Calculated properties

hexagonal tungsten disulfide, (0001)-plane biaxial strain: +1.5% by rVV10 => unit-cell parameter a 3.262 Å, lattice constant c 12.40 Å, volumetric mass density 7.208 g/cm3, mean nearest-neighbour (NN) spacing 2.451 Å, shortest W–neighbor distance in the first coordination shell 2.451 Å, maximum first-shell W–neighbour separation r$_{max}$ 2.451 Å; vs measured: unstrained WS2 (2H, P63/mmc): a = 3.153, c = 12.323 Å (X-ray diffraction); unstrained WS2 (hexagonal, P63/mmc): density 7.5 g/cm³ (298 K)
tetragonal Er-Mn-Fe compound Er$_2$Mn$_{17}$Fe$_4$ [I4/mmm, #139] by DFT (PBE) => unit-cell parameter a 8.364 Å, lattice constant c 8.637 Å
rhombohedral vanadium(III) oxide (V$_2$O$_3$) [R$\bar{3}$m, #166] by DFT (PBEsol) => unit-cell parameter a 6.019 Å, lattice constant c 8.666 Å, volumetric mass density 2.746 g/cm3, mean nearest-neighbour (NN) spacing 1.761 Å, shortest V–neighbor distance in the first coordination shell 1.761 Å, maximum first-shell V–neighbour separation r$_{max}$ 1.761 Å; vs measured: V2O3 (karelianite, R-3c): density 5.0216 g/cm³ (X-ray density)
Sn2CO6 [C222] by DFT (PBE) => unit-cell parameter a 5.471 Å, lattice parameter b 9.140 Å, lattice constant c 6.071 Å, volumetric mass density 3.779 g/cm3, mean nearest-neighbour (NN) spacing 1.643 Å
trigonal cadmium zinc oxide (CdZnO$_2$) [P3m1, #156] by DFT (LDA) => unit-cell parameter a 3.324 Å, lattice constant c 5.583 Å, volumetric mass density 6.522 g/cm3, mean nearest-neighbour (NN) spacing 1.991 Å
HfTa3C4 [C2/m], -2% biaxial strain in the (100) plane by DFT (r2SCAN) => unit-cell parameter a 10.69 Å, lattice parameter b 3.121 Å, lattice constant c 5.402 Å, volumetric mass density 14.38 g/cm3, mean nearest-neighbour (NN) spacing 2.220 Å, shortest Ta–neighbor distance in the first coordination shell 2.211 Å
orthorhombic SnHgSeTe [Pmm2, #25], uniaxial [010] strain of +1.5% by DFT (r2SCAN) => unit-cell parameter a 4.427 Å, lattice parameter b 5.856 Å, lattice constant c 4.514 Å, volumetric mass density 7.462 g/cm3, mean nearest-neighbour (NN) spacing 2.848 Å, shortest Se–neighbor distance in the first coordination shell 2.730 Å
AuLi2AsTe4 [P-42m], -2.4% biaxial strain in the (110) plane by DFT (PBEsol) => unit-cell parameter a 6.197 Å, lattice constant c 6.078 Å, volumetric mass density 5.672 g/cm3, mean nearest-neighbour (NN) spacing 2.654 Å, shortest Au–neighbor distance in the first coordination shell 2.669 Å, maximum first-shell Au–neighbour separation r$_{max}$ 2.689 Å
tetragonal KInClBr [P4mm, #99] by DFT (PBEsol) => unit-cell parameter a 3.808 Å, lattice constant c 7.693 Å, volumetric mass density 4.008 g/cm3, mean nearest-neighbour (NN) spacing 3.247 Å, shortest In–neighbor distance in the first coordination shell 3.310 Å, maximum first-shell In–neighbour separation r$_{max}$ 4.012 Å
rutile palladium dioxide by DFT (PBEsol) => unit-cell parameter a 4.510 Å, lattice constant c 3.165 Å, volumetric mass density 7.140 g/cm3, mean nearest-neighbour (NN) spacing 1.968 Å; vs measured: a = 4.483, c = 3.101 Å (powder), density 7.44 g/cm³ (rutile, powder, pycnometric)
orthorhombic europium hafnium sulfide (EuHfS$_3$) [Pnma, #62] by PBE+U => unit-cell parameter a 7.102 Å, lattice parameter b 9.726 Å, lattice constant c 6.704 Å
C14 NbFe$_2$, (0001)-plane biaxial strain: +2% by DFT (PBE) => unit-cell parameter a 4.890 Å, lattice constant c 7.730 Å, volumetric mass density 8.490 g/cm3, mean nearest-neighbour (NN) spacing 2.530 Å, shortest Nb–neighbor distance in the first coordination shell 2.782 Å, maximum first-shell Nb–neighbour separation r$_{max}$ 2.979 Å; vs measured: unstrained NbFe2 (MgZn2 type, P63/mmc): a = 4.82, c = 7.87 Å (inclusions in sintered Nd-Fe-B magnet)
rhombohedral Dy-Fe-Ir-Cu compound Dy$_2$FeIr$_2$Cu$_4$ [R$\bar{3}$m, #166] by DFT (PBE) => unit-cell parameter a 5.220 Å, lattice constant c 37.40 Å
Ge5C7 [P3m1], -3% biaxial strain in the (0001) plane by rVV10 => unit-cell parameter a 2.890 Å, lattice constant c 18.67 Å, volumetric mass density 5.498 g/cm3, mean nearest-neighbour (NN) spacing 1.817 Å, shortest C–neighbor distance in the first coordination shell 1.496 Å, maximum first-shell C–neighbour separation r$_{max}$ 1.919 Å
orthorhombic niobium nickel silicide (NbNiSi$_4$) [F222, #22], under 6 GPa by DFT (PBE) => unit-cell parameter a 4.559 Å, lattice parameter b 7.949 Å, lattice constant c 8.860 Å, volumetric mass density 5.459 g/cm3, mean nearest-neighbour (NN) spacing 2.572 Å, shortest Si–neighbor distance in the first coordination shell 2.565 Å
monoclinic Ni-Cu compound Ni$_3$Cu$_5$ [Cm, #8], (001)-plane biaxial strain: +1.5% by DFT (PBEsol) => unit-cell parameter a 7.995 Å, lattice parameter b 3.591 Å, lattice constant c 6.916 Å, volumetric mass density 9.213 g/cm3, mean nearest-neighbour (NN) spacing 2.455 Å, shortest Cu–neighbor distance in the first coordination shell 2.459 Å